Compound  Symmetry  System  Theory  Cell volume per atom [Å^3/atom]  experiment
hexagonal ScInS2  P63/mmc  -  PET-OMAD-S (machine-learned potential)  21.4  -
BaVS3  Pm-3m  -  GGA-PBEsol  20.4  BaVS3 (P63/mmc): volume 21.97 Å³/atom (diffraction)
monoclinic C4H4O2  P21  pressure: 2 GPa  MACE-MPA-0+D3(BJ) (machine-learned potential)  9.3  C4H4O2 (P21) at ambient pressure: volume 10.67 Å³/atom (226 K, diffraction)
Pd3Al  P63/mmc  -  GGA-PBEsol  14.3  -